Computed values

- NbMo$_{2}$Co$_{2}$B$_{5}$ (niobium molybdenum cobalt boride) (Cmcm): r²SCAN calculated electronic band gap 0.00 eV
- Li2ZnGeSe4 (Pc): an optimally tuned hybrid with spin-orbit coupling calculated electronic band gap 3.39 eV; vs expt.: band gap = 2.5 eV (monoclinic, approximate value)
- As$_{4}$IO$_{6}$Tl (P6/mmm): HSE calculated electronic band gap 3.67 eV
- Rh2Sb (Fm-3m): r2SCAN+rVV10 calculated electronic band gap 0.00 eV
- RbK3Pt2C4 (P21/m): HSE calculated electronic band gap 1.81 eV
- Cs2AuSn2 (I-4): HSE calculated electronic band gap 1.49 eV
- CsBiF$_{6}$ (cesium bismuth fluoride) (R$\bar{3}$): HSE calculated electronic band gap 5.39 eV
- V2H (P-4m2): r²SCAN calculated electronic band gap 0.00 eV; vs expt.: VH0.5 (alloy): band gap = 0 eV (a metal, no gap)
- BiTeCl (P3m1): HSE calculated electronic band gap 1.89 eV; vs expt.: BiTeCl (P63mc): band gap = 0.77 eV (an absorption edge that doping may raise slightly, at 5 K, by infrared transmission, on thin flakes)
- PbAl2O4 (Ama2): HSE calculated electronic band gap 5.27 eV
- BiSnBr2 (P21/m): r2SCAN+rVV10 calculated electronic band gap 0.36 eV
- LiYTeSe (R3m): HSE calculated electronic band gap 1.82 eV
- elpasolite Cs$_{2}$I$_{6}$LaNa: HSE calculated electronic band gap 4.22 eV
- Br$_{2}$S$_{2}$TcTi (Imm2): r2SCAN+rVV10 calculated electronic band gap 0.64 eV
- CaRh$_{2}$PdB$_{2}$ (calcium rhodium palladium boride) (Cmmm): r²SCAN calculated electronic band gap 0.00 eV
- BNaO$_{4}$Th (P$\bar{6}$m2): r²SCAN calculated electronic band gap 4.10 eV
- BiPS$_{4}$ (P4/nbm): HSE06+D3 calculated electronic band gap 1.22 eV
- PtSiS (P213): HSE calculated electronic band gap 1.95 eV
- O$_{4}$PSb (I4$_{1}$): HSE calculated electronic band gap 4.53 eV
- LuO(OH) (P21/m): HSE calculated electronic band gap 5.56 eV
- Li5Mn3F12 (P1): r2SCAN+U calculated electronic band gap 0.76 eV
- Li5BO4 (Pbca): HSE calculated electronic band gap 7.61 eV
- IO$_{4}$Rb (I4$_{1}$/a): PBE0 calculated electronic band gap 5.48 eV
- CaAlBO4 (I-4): r²SCAN calculated electronic band gap 5.86 eV